According to DFT-PBEsol, orthorhombic NbW2TiO8 (Cmm2, No. 35) has an electronic density of states near the Fermi level (within about 0.4 eV) of 0.380 states/eV per atom, a G_VRH of 107.6 GPa, an isotropic Young's modulus in the Voigt–Reuss–Hill (VRH) scheme of 285.0 GPa, a Poisson's ratio νH in the Hill approximation of 0.325, a longitudinal acoustic velocity (polycrystalline average) of 7.207 km s⁻¹ and a transverse acoustic velocity vT in polycrystalline form of 3.673 km s⁻¹.

According to DFT-PBEsol, hexagonal Ta(0001) surface (P63/mmc, No. 194) (slab thickness = 13.7 Å) has an E_surf of 3.66 J m⁻². Experiment gives Ta (phase not stated) a mean surface energy of 2.5 J/m² (at melting point).

According to TASK, D019 Fe3Ge has an electronic density of states near the Fermi level (within about 0.4 eV) of 0.516 states/eV per atom, a spin polarization around the Fermi energy of -34.28 % and a maximum atom-resolved spin moment of 2.651 Bohr magnetons. In experiments on it, the ordered moment is 2 μB (hexagonal kagome, Mn3Sn type, for Fe).

At the DFT (r2SCAN) level, a neutral Zn vacancy defect (Vac_Zn) (site 3 of 4) in monoclinic ordered Cd0.2Zn0.8Se0.4Te0.6 (Cm, No. 8) (calculated in a cell of 30 atoms) shows a computed largest spacing between adjacent energy levels near the Fermi level of 1.327 eV and a computed energy separation between the highest filled and lowest empty states of 0.000 eV.